How well do first-principles methods describe GdVO4 (I41/amd)?

Lattice constant c
- calculated, r²SCAN: 6.34 Å
- calculated, LDA: 6.236 Å
- calculated, r2SCANh: 6.33 Å
- calculated, B3LYP: 6.39 Å
- calculated, RPBE: 6.419 Å
- calculated, HSE06+D3: 6.293 Å
- calculated, vdW-DF2: 6.508 Å
- calculated, vdW-DF3-opt2: 6.344 Å
- calculated, PBE0: 6.325 Å
- calculated, vdW-DF-cx: 6.322 Å
- calculated, GGA-PBE: 6.378 Å
- calculated, GGA-PBEsol: 6.293 Å
- calculated, HSE: 6.325 Å
- calculated, r2SCAN+D3: 6.329 Å
- measured: 6.3 Å (ZrSiO4 type)
- measured: 6.348 Å
- measured: 6.346 Å (298 K, powder XRD)
- measured: 6.33 Å (diffraction)

Lattice thermal conductivity at 300 K
- calculated, r²SCAN: 8.1 W/(m K)
- calculated, Slack's formula on r2SCAN's elastic constants: 3.26 W/(m K)
- measured: 9.5 W/(m K) (thermal conductivity, single crystal, along c, undoped, approximate literature average)
- measured: 12.3 W/(m K) (thermal conductivity, zircon, single crystal, along c, 300 K, undoped)
- measured: 9.63 W/(m K) (thermal conductivity, zircon, single crystal, along a, 300 K, 1.3 at% Nd)
- measured: 9.9 W/(m K) (thermal conductivity, zircon, single crystal, along a, 300 K, undoped)